| Crystal | Space group | Case | Functional | Remark | Result | experiment |
|---|---|---|---|---|---|---|
| Ga2GeSe | I-42d | (110) surface, 4.0 Å film | hybrid DFT (HSE06) | - | surface energy 0.45 J/m2 | - |
| La2Cu2O5 | Pbam | - | DFT (PBEsol) | - | lattice constant a 5.381 Å; lattice constant b 10.41 Å; lattice constant c 3.871 Å | a = 5.546, b = 10.472, c = 3.88 Å (296 K, diffraction, on the paper's own axes) |
| Mg3FeAl9Si5 | P-62m | Zn substituting for Al (3-fold site), 1 in 18 | DFT (r2SCAN) | - | lattice constant a 6.590 Å; lattice constant c 7.837 Å; mean distance from the doped site to its 3 nearest neighbours 2.507 Å; change in volume per atom 0.061 % | - |
| Ca3Ag7Zn2 | R-3m | - | MACE-MPA-0 (machine-learned potential) | - | volume 21.6 Å³/atom | - |
| Pd5Ag4 | I4/mmm | (100) facet, 4.2 Å thick layer | hybrid DFT (HSE06) | - | calculated band gap 0.00 eV | - |
| SrH4O2Cl2 | C2/c | S substituting for Cl, 1 in 8 | DFT-LDA | - | net spin moment of the cell 1 μB; largest spin moment on one atom 0.716 μB | - |
| HfO2 | Pbcn | (010) facet, 11.4 Å thick layer | DFT (PBEsol) | - | calculated band gap 4.14 eV | HfO2 (phase not stated): band gap = 5.6 eV (approximate, gate dielectric) |
| Sc2Se3 | - | Cd_{Sc} in a sheet, 1 of 14 replaced | DFT (PBEsol) | doubtful | work function 6.37 eV | - |